First-principles data

compound; space group; case; theory; remark; result; measured
ordered Zn0.5Cd0.5Te; #122; -; DFT-PBE; doubtful: it includes the strain energy of another functional's geometry; energy per atom referenced to the P-4m2 structure -9.12 meV/atom; -
rhombohedral Cr2S3; R-3; -; PW91; -; calculated band gap 0.36 eV; band gap = 0.98 eV (powder, UV-Vis absorption)
BiSn; #225; -; DFT-PBE; -; V/N 32.3 Å3/atom; -
Li4Mn5Ni3O16; Cm; -; PBE+U; -; formation energy -1.79 eV/atom; -
Cs2HgO2; I4/mmm; -; DFT-PBEsol; -; V/N 28.4 Å3/atom; volume = 27.46 Å³/atom (diffraction)
MgAgAs-type TiPtGe; -; biaxially strained by -0.8% in the (001) plane; PET-MAD-S 1.6+D3(BJ) (machine-learned potential); -; V/N 17.2 Å3/atom; -
ordered TiSi0.5Ge0.5; #47; -; MACE-MPA-0 (machine-learned potential); without LO-TO splitting; highest phonon wavenumber at q = 0 (without LO–TO splitting) 344 cm-1; -
Zr2CN; #123; -; DFT-r2SCAN; -; lowest ω_opt(Γ) (< 0 if imaginary) 212.5 cm-1; -
SnMoO5; Amm2; at 5 GPa; MACE-MPA-0 (machine-learned potential); -; V/N 14.0 Å3/atom; -
ordered Hf0.5Zr0.5SeTe; -; 2D sheet, biaxial strain ε_∥ = +1.5%; DFT-PBEsol; -; work function 4.88 eV; -
SrRuO3; #74; biaxially strained by +0.75% in the (001) plane; DFT-PBE; -; V/N 12.5 Å3/atom; unstrained SrRuO3 (Pnma): volume = 12.08 Å³/atom (diffraction)
SrNi2As2; #139; biaxially strained by +2% in the (001) plane; PET-MAD-S 1.6 (machine-learned potential); -; lowest ω_opt(Γ) (< 0 if imaginary) -62.92 cm-1; -
HgZnTe2; P3m1; -; DFT (LDA); -; V/N 29.8 Å3/atom; -
AlBN2; #156; -4.5% (0001) biaxial strain, out-of-plane dimension fixed; DFT-PBEsol; -; "nearest-neighbor distance averaged over all atoms 1.605 angstrom; smallest first-neighbour distance of nitrogen 1.503 angstrom; longest N bond length in the first coordination shell 1.861 angstrom"; -
Hf5SiN8; F-43m; -; HSE06@PBE; -; calculated E_g^dir 2.292 eV; -
Zn2LaTaN4; #119; P = 6 GPa; WC; -; DOS within ~0.2 eV of E_F 0.013 states/eV per atom; -
GaAl2PAs2; P3m1; at 0.5 GPa; DFT-r2SCAN; -; calculated band gap 1.63 eV; -
AgH4GaO4; #10; -; HSE06@PBE; -; calculated E_g^dir 2.778 eV; -
wurtzite LiBr; P63mc; -; PBE0@PBE; -; calculated band gap 6.88 eV; LiBr (Fm-3m): band gap = 7.6 eV
KRbAu2O4; Amm2; -; DFT-PBEsol; -; electron band mass 1.52 m0; -
Bi2Te2Se; #160; -; GFN1-xTB (tight binding); -; V/N 28.8 Å3/atom; -
Cd2Zn2S3Se; P3m1; +3% biaxial strain in the (0001) plane, other dimensions held; DFT (LDA); -; calculated E_g^dir 0.853 eV; -
Li4NH; #88; -; HSE06@PBE; -; calculated E_g^dir 3.463 eV; -
ordered Cd0.2Hg0.8S; #119; +4.5% axial strain along [110] at fixed cross-section; Stillinger-Weber (force field); -; "strain-induced change in total energy 14.36 meV/atom; uniaxial tensile stress (negative in compression) 3.998 GPa"; -
K4V2O5; #15; -; PBE+U; -; formation energy -2.00 eV/atom; -
CaCl2-type CaBr2; #58; uniaxial strain ∥ [010]: -1%; PET-OMat-S (machine-learned potential); -; "strain-induced change in total energy 0.162 meV/atom; uniaxial tensile stress (negative in compression) -0.206 GPa"; -
SnCuO2; #6; P = 1.5 GPa; DFT-r2SCAN; -; "DOS within ~0.2 eV of E_F 0.247 states/eV per atom; mean carrier speed at the Fermi energy 4.186 10⁵ m/s"; -
SiSe2; #136; -; optB88-vdW; -; V/N 22.5 Å3/atom; SiSe2 (Ibam): volume = 28.28 Å³/atom (diffraction)
InGa3Se3S; P3m1; +1.5% biaxial strain in the (0001) plane; PBE0@PBE; -; calculated band gap 1.67 eV; -
ordered Ta2.5Nb2.5Ge3; #8; applied [010]–[100] shear of +2.4%; DFT-PBEsol; -; calculated band gap 0.00 eV; -
fluorite-type PtSn2; Fm-3m; -; PET-MAD-S 1.6 (machine-learned potential); -; bulk modulus 78 GPa; -
trirutile MgSb2O6; -; biaxially strained by +3% in the (001) plane; PBE0@PBE; -; calculated band gap 3.19 eV; unstrained MgSb2O6 (P42/mnm): optical gap = 4.05 eV (the middle of three measurements from 3.86 to 4.3 eV, at an unstated temperature)